{"formula": "Co4 Ga1 Ti3", "sg": "#166", "xc": "r²SCAN", "interband ε2 (3 eV)": 28, "interband ε2 (5 eV)": 9.8}
{"formula": "As1 Li1 O1 Pu1", "sg": "#129", "xc": "r²SCAN", "calculated band gap [eV]": 0.00}
{"formula": "N8 Sr4 Th3 Zr1", "sg": "#166", "xc": "r²SCAN", "nearest neighbours (Zr–N) [Å]": 2.36, "nearest neighbours (Th–N) [Å]": 2.46, "nearest neighbours (Sr–N) [Å]": 2.71}
{"formula": "Co1 La3 S7 Si1", "sg": "#173", "xc": "r²SCAN", "mean Bader basin volume (La) [Å³]": 20.6, "mean Bader basin volume (Co) [Å³]": 11.8, "mean Bader basin volume (Si) [Å³]": 5.4, "mean Bader basin volume (S) [Å³]": 26.8}
{"formula": "RbTlVCl4", "sg": "I4mm", "xc": "r²SCAN+U+rVV10", "band centre from the valence band top (filled shells, V 3d) [eV]": -0.97, "electrons per atom (filled shells, Cl 3p)": 5.6, "band centre from the valence band top (filled shells, Cl 3p) [eV]": -3.31}
{"formula": "Ba2 Pd4 Sb3 Sn1", "sg": "#115", "xc": "r²SCAN", "volume [Å³/atom]": 24.4}
{"formula": "Cd3 Tb1", "sg": "#63", "xc": "r²SCAN", "plasma frequency [eV]": 4.55, "rms Fermi velocity [×10⁵ m/s]": 6.40, "resistivity times mean free path [×10⁻¹⁶ Ω m²]": 16.2, "lowest plasma frequency [eV]": 3.88, "highest plasma frequency [eV]": 5.25, "resistivity times mean free path along best axis [×10⁻¹⁶ Ω m²]": 11.9}
{"formula": "O7 Sb1 Tl3", "sg": "#63", "xc": "r²SCAN", "states at the Fermi level [per eV per atom]": 0.029}
{"formula": "LiSrCoF6", "sg": "P21/c", "xc": "r²SCAN+U", "volume [Å³/atom]": 13.0, "measured": "volume = 13.10 Å³/atom (diffraction)"}
{"formula": "BaAg2F8", "sg": "I422", "xc": "r²SCAN", "hole mass (in the ab plane) [m_e]": 3.2, "hole mass (along c) [m_e]": 23}
{"formula": "In2Cr2TiS6", "sg": "C2/m", "xc": "r²SCAN", "density [g/cm³]": 4.09}
{"formula": "As2 Nb2 V3", "sg": "#12", "xc": "r²SCAN", "log moment slope with log volume": 12.1, "hydrostatic bulk modulus [GPa]": 184}
{"formula": "C4H7N5O2", "sg": "#14", "xc": "r²SCAN+rVV10", "calculated band gap [eV]": 4.10}
{"formula": "Ca3GaN3", "sg": "Cmce", "xc": "r²SCAN", "mean Bader charge (Ca) [e]": 1.42, "mean Bader charge (Ga) [e]": 1.39, "mean Bader charge (N) [e]": -1.89}
{"formula": "NaUCl6", "sg": "C2/m", "xc": "r²SCAN+rVV10", "electron mass (at 16° from [101]) [m_e]": 4.3, "electron mass (along b) [m_e]": 13, "electron mass (at 15° from [10−1]) [m_e]": 16}
{"formula": "BaCl2F8", "sg": "I-4", "xc": "r²SCAN + spin-orbit coupling", "valence spin splitting [meV]": 2, "conduction spin splitting [meV]": 0.00}
{"formula": "ZrAuAl", "sg": "P-62m", "xc": "r²SCAN", "resistivity times mean free path along worst axis [×10⁻¹⁶ Ω m²]": 108}
{"formula": "In4 Mo1", "sg": "#229", "xc": "r²SCAN", "electrons per atom (filled shells, Mo 4d)": 5.7, "band centre from the Fermi level (filled shells, Mo 4d) [eV]": -1.36, "electrons per atom (filled shells, In 5s)": 1.1, "band centre from the Fermi level (filled shells, In 5s) [eV]": -5.02, "electrons per atom (filled shells, In 5p)": 1.8, "band centre from the Fermi level (filled shells, In 5p) [eV]": -2.45}
{"formula": "CsScGeSe3", "sg": "P21/m", "xc": "r²SCAN+rVV10", "hole mass (along b) [m_e]": 0.61, "hole mass (at 2° from [101]) [m_e]": 0.85, "hole mass (at 11° from [10−1]) [m_e]": 15}
{"formula": "Cd1 Cl3 K1", "sg": "#62", "xc": "r²SCAN", "r2SCAN gap without the coupling [eV]": 4.33}
{"formula": "Rb2FeSbF6", "sg": "I4/mmm", "xc": "HSE06", "sizes of the largest moments within atomic spheres (Fe) [μB]": 3.39, "sizes of the largest moments within atomic spheres (Sb) [μB]": 0.16}
{"formula": "Ag4 Ca5 Rh1", "sg": "#123", "xc": "r²SCAN", "elastic constant (C11) [GPa]": 68.5, "elastic constant (C12) [GPa]": 33.9, "elastic constant (C13) [GPa]": 35.7, "elastic constant (C33) [GPa]": 60.3, "elastic constant (C44) [GPa]": 24.0, "elastic constant (C66) [GPa]": 21.6}
{"formula": "Au1 Ga1 Y1", "sg": "#194", "xc": "r²SCAN", "plasma frequency [eV]": 5.36, "rms Fermi velocity [×10⁵ m/s]": 7.46, "resistivity times mean free path [×10⁻¹⁶ Ω m²]": 13.3, "lowest plasma frequency [eV]": 4.40, "highest plasma frequency [eV]": 6.88, "resistivity times mean free path along best axis [×10⁻¹⁶ Ω m²]": 7.97}
{"formula": "ScRhIn2", "sg": "Cmcm", "xc": "r²SCAN", "nearest neighbours (Sc–Rh) [Å]": 2.68, "nearest neighbours (Rh–In) [Å]": 2.75}
{"formula": "Ba3 Ir1 O9 Rh2", "sg": "#166", "xc": "r²SCAN", "magnetisation [T]": 0.056, "spin polarisation at Fermi level [%]": -82}
{"formula": "Ag1 F6 Ni3 O2", "sg": "#164", "xc": "r²SCAN+U", "resistivity times mean free path along worst axis [×10⁻¹⁶ Ω m²]": 128, "spin polarisation of current [%]": 100}
{"formula": "Ca1 P2 Sr2", "sg": "#72", "xc": "r²SCAN+rVV10", "elastic constant (C11) [GPa]": 71.9, "elastic constant (C12) [GPa]": 40.2, "elastic constant (C13) [GPa]": 23.0, "elastic constant (C22) [GPa]": 88.4, "elastic constant (C23) [GPa]": 22.5, "elastic constant (C33) [GPa]": 59.0}
{"formula": "Li2 Pt1", "sg": "#191", "xc": "r²SCAN", "mean Bader charge (Li) [e]": 0.85, "mean Bader charge (Pt) [e]": -1.70}
{"formula": "Ga1 Pt3 Sn4 Sr2", "sg": "#115", "xc": "r²SCAN", "states at the Fermi level [per eV per atom]": 0.39}
{"formula": "K1 Na3 Te6 Th2", "sg": "#12", "xc": "r²SCAN+rVV10", "band centre from the valence band top (filled shells, Te 5s) [eV]": -9.86, "electrons per atom (filled shells, Te 5p)": 4.7, "band centre from the valence band top (filled shells, Te 5p) [eV]": -1.43}
{"formula": "Cu3 Mg1 Ni2", "sg": "#191", "xc": "r²SCAN", "mean Bader basin volume (Mg) [Å³]": 6.3, "mean Bader basin volume (Ni) [Å³]": 14.9, "mean Bader basin volume (Cu) [Å³]": 13.9}
{"formula": "C4 Cd1 N4 S4 Zn1", "sg": "#82", "xc": "r²SCAN + spin-orbit coupling", "valence spin splitting [meV]": 0.00, "conduction spin splitting [meV]": 0.00}